AM05 run on MgVO₂ (I4₁/amd) finished: maximum spin magnetic moment on a single atom = 2.235 μB
MS1 run on rhombohedral HoOF finished: maximum spin magnetic moment on a single atom = 3.914 μB
DFT-HSE06 run on ZrNiInSe₃ (Cmcm), manganese on the nickel site (Mn_Ni), 1 in 6 finished: maximum spin magnetic moment on a single atom = 4.296 μB
MS2 run on stillwellite-type SrBPO₅, neutral hydrogen at an interstitial site (Hᵢ), 24-atom cell (remark: doubtful: differences from other cells or methods may come from unequal k-meshes, smearings or other settings) finished: maximum spin magnetic moment on a single atom = 0.361 μB
DFT-HSE06 run on BaAuNiF₆ (C2) finished: maximum spin magnetic moment on a single atom = 1.793 μB
DFT-PBEsol run on EuH₂C₂O₆ (Amm2) finished: maximum spin magnetic moment on a single atom = 6.111 μB
vdW-DF2 run on AcCuF₆ (R3̄m), (112̄0) face, 3.6 Å film finished: maximum spin magnetic moment on a single atom = 1.082 μB
AM05 run on In₂PAs (Pmm2), neutral indium-site vacancy (V_In) (site 3 of 5), 32-atom cell finished: maximum spin magnetic moment on a single atom = 0.457 μB
DFT-PBEsol run on KFeCl₄ (P2₁/c), (001) face, 9.7 Å film finished: maximum spin magnetic moment on a single atom = 3.694 μB
PBEsol+U run on CuZrF₆ (C2/m) finished: maximum spin magnetic moment on a single atom = 0.828 μB
PBE0-1/3 run on Ca₂Ga₂O₅ (Ima2), cadmium on the gallium site (Cd_Ga) (4-fold site), 25% Cd finished: maximum spin magnetic moment on a single atom = 0.245 μB
DFT-PBEsol run on Ba₂LaRuO₆ (P1̄), rubidium on the barium site (Rb_Ba), 1 in 6 (remark: not the ground state; doubtful: differences from other cells or methods may come from unequal k-meshes, smearings or other settings) finished: maximum spin magnetic moment on a single atom = 1.473 μB
PBEsol+SOC run on FeTi₂O₅ (Cmcm) finished: maximum spin magnetic moment on a single atom = 3.583 μB, highest atom-resolved orbital moment m_L in absolute value = 0.093 μB
LDA+U run on LiMnSb (P4/nmm) finished: maximum spin magnetic moment on a single atom = 4.373 μB
DFT-PBEsol run on TiVO3 (R3c) finished: maximum spin magnetic moment on a single atom = 1.327 μB
DFT-r2SCAN run on CsLiMnTe₂ (I4̄m2) (remark: not the ground state) finished: maximum spin magnetic moment on a single atom = 4.554 μB
DFT-HSE06 run on CuNb₂O₆ (P1̄), (100) face, 10.9 Å film (remark: not the ground state) finished: maximum spin magnetic moment on a single atom = 0.769 μB
DFT-r2SCAN run on FeBiSbF8 (Cm) finished: maximum spin magnetic moment on a single atom = 3.555 μB, enthalpy of mixing ΔH_mix from the C2/m end members FeBi₂F₈ and FeSb₂F₈ = 11.50 meV/atom
PBEsol+U+SOC run on LiMnO₂ (Fddd) finished: maximum spin magnetic moment on a single atom = 3.769 μB, highest atom-resolved orbital moment m_L in absolute value = 0.003 μB; vs experiment: LiMnO2 (Pmmn): ordered moment = 3.69 μB (for Mn, 11 K, neutron powder diffraction)
DFT-PBEsol run on NiSiO₃ (C2/c), (001) face, 7.3 Å film finished: maximum spin magnetic moment on a single atom = 1.591 μB
RS-DDH run on Ga₂TeS (Cm), zinc on the gallium site (Zn_Ga) (site 1 of 6), 1 in 18 finished: maximum spin magnetic moment on a single atom = 0.154 μB
DFT-HSE06 run on La2CoPtO6 (P21/c), (010) surface, 5.8 Å film finished: maximum spin magnetic moment on a single atom = 2.910 μB
DFT-PBEsol run on HfTiMoNi, thin (110)-oriented layer, about 9 Å thick, with Co for the outermost Ni (remark: doubtful) finished: maximum spin magnetic moment on a single atom = 0.152 μB
DFT-r2SCAN run on Na₂IrF₆ (P3̄1m) finished: maximum spin magnetic moment on a single atom = 0.605 μB